Computed values

Compound & Space group & Method & Mean atomic volume [Å^3/atom] & experimental value \\
\hline
Pd12CuIn3 & P4/mmm & r²SCAN & 16 & - \\
Sr₂WN₃ & C2/c, No. 15 & r²SCAN & 17 & - \\
Ni₃Pt₄Sn & I4/mmm, No. 139 & r²SCAN & 14 & - \\
ordered Ta₀.₂Nb₀.₈Ir & P4/mmm, No. 123 & r²SCAN & 16 & - \\
CaMg₆Al & Amm2, No. 38 & r²SCAN & 24 & - \\
Cu₂(SeO₃)₂·H₂O & P2₁/c, No. 14 & r²SCAN+U & 12 & volume = 11.85 Å³/atom (diffraction) \\
Ag₂PdF₅ & Immm, No. 71 & r²SCAN & 14 & - \\
LiRhTeO₆ & P3̄1c, No. 163 & r²SCAN & 12 & - \\